Simulation summary

| Crystal | Symmetry | Case | Functional | Remark | Result | measured |
|---|---|---|---|---|---|---|
| GaAs, doped with 10^19.18 cm⁻³ Cd, grown at 550 °C with anion share 0.5 and 10^−1 bar of hydrogen, annealed at 450 °C | - | - | VASP (PBEsol) | an upper limit | log₁₀(compensating charge density/cm⁻³) 12 | - |
| Rh-Ir-Al compound RhIr6Al | Fm-3m, no. 225 | - | DFT (r2SCAN) | - | cell volume per atom 14.1 Å³/atom | - |
| Ca-Pr-Ni compound CaPr2Ni2 | P4/mbm, no. 127 | - | DFT (r2SCAN) | - | formation energy from the elements -0.12 eV/atom | - |
| CuAlSiSe4 | I-4 | - | DFT (r2SCAN) | - | high-frequency dielectric constant ε_∞ (r2SCAN) 6.92 | - |
| PdS2 | Pnnm | - | DFT (r2SCAN) | - | cell volume per atom 17.8 Å³/atom | PdS2 (Pbca): volume 18.99 Å³/atom (diffraction) |
| ordered Zr0.5Ti0.5C | R-3m, no. 166 | - | DFT (r2SCAN) | - | formation energy from the elements -0.93 eV/atom | - |
| lead(II) arsenate | C2, no. 5 | - | DFT (r2SCAN) | - | cell volume per atom 15.4 Å³/atom | Pb3(AsO4)2 (P21/c): volume 15.04 Å³/atom (diffraction) |
| 675 °C-annealed MoS2 with a WS2 content of 5% and tantalum doping of 10^20.6 cm⁻³ (growth conditions: 800 °C, anion share 1, 10^−4 bar hydrogen) | - | - | Our DFT code (r²SCAN) | hydrogen from H2 or its compound with the anion, whichever gives it the lower chemical potential | log₁₀ of the hole density in cm⁻³ 20.60; log₁₀ solid solubility (cm⁻³) 20.39; supersaturation expressed as a chemical potential difference 0.123 eV | - |
| Ba3Sb2O3 | P63mc, no. 186 | - | hybrid DFT (HSE06) | - | calculated band gap 1.67 eV | - |
| Si with 6% Ge, doped with 10^20.63 cm⁻³ B and 10^20.3 cm⁻³ P, grown at 900 °C | - | - | VASP (PBEsol with hybrid band edges) | - | log₁₀ of the hole density in cm⁻³ 20.35; log₁₀(compensating charge density/cm⁻³) 20.17; log₁₀ solid solubility (cm⁻³) 18.84; supersaturation expressed as a chemical potential difference 0.574 eV | - |
| Rh3Se8 (rhodium selenide) | R-3, no. 148 | (02-21) face | RPBE | - | H adsorption energy (RPBE) -0.40 eV; S adsorption energy (RPBE) -0.56 eV; difference in energy of adsorption (H minus S) at the GGA-RPBE level 0.16 eV | - |
| Ag on Pd(100) at +2% strain, at 400 K and 12 ML/s | - | - | DFT (PBE) | - | barrier for diffusion down a step 0.493 eV | - |
| AgBiCr2O8 (silver bismuth chromium oxide) | I-4, no. 82 | (112) face | band alignment in G0W0 (on r²SCAN's bands) | - | IP (G0W0, most stable surface) 7.65 eV; G0W0 electron affinity 5.23 eV | - |
| 211 MAX phase Ta2AlC | - | interstitial hydrogen atom | DFT (r2SCAN) | - | E_bind (single H interstitial) -0.38 eV; volume change on inserting one H atom 0.2 Å³; total magnetic moment of the cell with one extra H atom relative to the pristine cell 0.00 μ_B | - |
| CuGaO2 with Mg impurities at 10^20.45 cm⁻³, obtained under growth conditions of T = 950 °C, anion share 1 and Cu share 1 | - | - | Our DFT code (r²SCAN) | - | log₁₀ of the hole density in cm⁻³ 19.93; log₁₀ solid solubility (cm⁻³) 21.46; supersaturation expressed as a chemical potential difference -0.477 eV | - |
| K2SnTe2 (potassium tin telluride) | Pnma, no. 62 | - | hybrid DFT (HSE06) | - | calculated band gap 1.61 eV | - |
| ThOsIrSiP | P4/nmm, no. 129 | - | DFT (r2SCAN) | - | cell volume per atom 17.2 Å³/atom | - |
| S-doped Al38Ga8In2N48 under +0.6% strain | - | - | HSE (32% exact exchange) | - | E − E(unstrained binaries) 28 meV per cation | - |
| TlZrTe2 (thallium zirconium telluride) | P3m1, no. 156 | - | DFT (r2SCAN) | - | net spin moment 0.00 μB/atom | - |
| Li4MgTe3 | Ibca | interstitial H | the study of a defect (r²SCAN, against HSE06's band edges) | - | formation energy of the defect with the Fermi level at mid-gap, under growth conditions that favour it 1.64 eV; ΔE_form(H_i, q = +1) at the VBM 0.57 eV | - |
| Ti3N4 | P63/m | - | DFT (r2SCAN) | - | calculated band gap 1.04 eV | Ti3N4 (phase not stated): optical gap 0.93 eV |
| 2H-BaCoO3 | P63/mmc | - | r²SCAN+U | - | cell volume per atom 13.2 Å³/atom | BaCoO3 (P-6m2): volume 13.11 Å³/atom (diffraction) |
| La3Au4Ge4 (lanthanum gold germanide) | Immm, no. 71 | - | DFT (PBEsol) | - | formation energy from the elements -0.79 eV/atom | - |
| Si defect model 162069 (atoms added: 1 C, 1 N and 2 H, atoms removed: 1 Si, net charge: −1) | - | - | Our DFT code (PBEsol) | - | relative energy (starting structure = 0) 0.20 eV | - |